[r²SCAN] Zr4C2S (space group R-3m): magnetization M = 0.0 μB per atom
[r²SCAN] AgPd2F6 (space group P42/mnm): magnetization M = 0.0 μB per atom
[r2SCAN+U] Fe9Ti3O16 (space group Pnnm): distance to the convex hull = 13 meV/atom, ρ = 4.84 g/cm^3
[r2SCAN+U+rVV10] C2H7MnO8P (space group P21/c): atomic volume = 9 A^3/atom [lab value: volume = 8.90 Å³/atom (130 K, diffraction)]
[r²SCAN] YV2Fe10 (space group Immm): E_f = 0.0 eV/atom
[r2SCAN+rVV10] Ca10Bi3Sb3 (space group P-62m): modulus of the antimony nuclear quadrupole coupling e²Qq/h = 63.8 MHz, highest nuclear quadrupole resonance frequency of antimony = 17.2 MHz
[r2SCAN+rVV10 shifted to the HSE06 gap] Fr3RhCl6 (space group C2/m): n (λ = 589 nm, E at 4° to a) = 1.82, refractive index for 589 nm light polarised parallel to the b-axis = 1.82, refractive index at 589 nm approximately along c* = 1.83
[r²SCAN] Sc4NiAu2Zn (space group R-3m): R at λ = 450 nm = 39 %, R at λ = 550 nm = 39 %, R at λ = 633 nm = 41 %, R at λ = 650 nm = 42 %
[r2SCAN+rVV10] GaBrF (space group P-1): hole effective mass at 6° from the b axis = 0.89 m0, hole mass 7° off [10−1] = 8.6 m0, hole mass 18° off [1−11] = 13 m0
[r²SCAN] Nb12Bi3Sb (space group Pmmm): mean Nb Bader volume = 17.4 Å3, mean Bi Bader volume = 24.0 Å3, mean Sb Bader volume = 23.4 Å3
[r2SCAN+rVV10] C8H10FeO4 (space group P-1): mean net atomic charge of Fe from Bader analysis = 1.47 e, mean net atomic charge of H from Bader analysis = 0.01 e, mean net atomic charge of C from Bader analysis = 0.43 e, mean net atomic charge of O from Bader analysis = -1.26 e
[r²SCAN] MgAu10 (space group C2/m): 5d orbital population per Au atom (occupied states) = 9.8, Au 5d-band center vs. EF (occupied states) = -4.41 eV
[r²SCAN] ZrCo4Rh (space group F-43m) (remark: metallic, and in good metals electrons carry most of the heat): ratio of bulk modulus to shear modulus = 2.65, longitudinal sound velocity vL = 5.75 km s⁻¹, shear wave velocity = 2.88 km s⁻¹, Debye-averaged speed of sound = 3.23 km s⁻¹, Debye temp. = 410 K, κL,min = 1.2 W/(m K)
[r²SCAN] K2Zr(PO4)2 (space group P-3): calculated direct gap Eg^dir = 5.40 eV
[r²SCAN] Sr3Au4Si2 (space group C2/m): calculated E_gap = 0.0 eV
[r²SCAN] MnPS3 (space group P21/c): effective mass of electrons = 2.00 m0
[r2SCAN+rVV10] Na4Ca2SnAs4 (space group Cc): 5s orbital population per Sn atom (occupied states) = 1.2, tin 5s band centre (filled states only, valence band top at zero) = -8.20 eV, 5p orbital population per Sn atom (occupied states) = 2.5, 4s orbital population per As atom (occupied states) = 1.7, arsenic 4s band centre (filled states only, valence band top at zero) = -9.82 eV, 4p orbital population per As atom (occupied states) = 4.5
[r²SCAN] ScAgSn (space group P63mc): E_f = -0.5 eV/atom
[HSE06] Tl3Sc2PuS6 (space group C2/m): calculated direct gap Eg^dir = 1.83 eV
[r²SCAN] LaAuZn3 (space group Cmcm): interband imaginary permittivity ε″ at 3 eV = 6.7, interband imaginary permittivity ε″ at 5 eV = 7.5
[r2SCAN+U+rVV10] Tl2NiCl8 (space group C2/m): shortest Ni–Cl bond length = 2.39 angstrom, shortest Tl–Cl bond length = 2.50 angstrom
[r²SCAN] Y3IrCu2Al3 (space group P-62m): plasma energy ħω_p = 3.86 eV, √⟨v_F²⟩ = 3.48 ×10⁵ m/s, product of resistivity and mean free path = 12.9 ×10⁻¹⁶ Ω m², smallest principal plasma frequency = 3.53 eV, maximum plasma frequency = 4.44 eV, ρ0λ along the best axis = 10.2 ×10⁻¹⁶ Ω m²
[r²SCAN] ordered Sr0.75Ca0.25Po (space group Cmmm): r2SCAN gap without SOC = 1.90 eV
[r²SCAN] Zr3Pd2Zn (space group P4mm): E_f = -0.5 eV/atom
[r2SCAN+rVV10] Cs6UO6 (space group R-3): shortest U–O bond length = 2.11 angstrom, shortest Cs–O bond length = 2.83 angstrom
[r2SCAN+rVV10] C15H12O2S (space group P-1): ratio of bulk modulus to shear modulus = 2.35, longitudinal sound velocity vL = 3.64 km s⁻¹, shear wave velocity = 1.90 km s⁻¹, Debye-averaged speed of sound = 2.12 km s⁻¹, Debye temp. = 297 K, κL,min = 0.91 W/(m K)
[r2SCAN+rVV10] Zr2GeSiTe2 (space group P-4m2): Fermi-level DOS including spin-orbit effects = 0.20 per eV per atom
[r²SCAN] TaNb2Si6 (space group C222): interband imaginary permittivity ε″ at 3 eV = 22, interband imaginary permittivity ε″ at 5 eV = 20
[r²SCAN] NdCu4Al8 (space group I4/mmm): shortest Cu–Al bond length = 2.56 angstrom, nearest-neighbour spacing d(Al–Al) = 2.65 angstrom, shortest Nd–Al bond length = 3.07 angstrom
[r²SCAN] Li3NdSb2 (space group P-3m1): neodymium 5d density of states at the Fermi energy per eV per neodymium atom = 0.062, antimony 5s density of states at the Fermi energy per eV per antimony atom = 0.00, antimony 5p density of states at the Fermi energy per eV per antimony atom = 0.012
[r2SCAN shifted to the HSE06 gap] BaCuO2Cl (space group Cmcm): static refractive index n(0) = 1.87, ε_inf = 3.51, optical constant n at 589 nm = 1.94, long-wavelength birefringence = 0.378, birefringence Δn at 589 nm = 0.453, νd = 18
[r2SCAN+rVV10] Ag2IrCl8 (space group C2/m): μ_Ir = 0.48 μ_B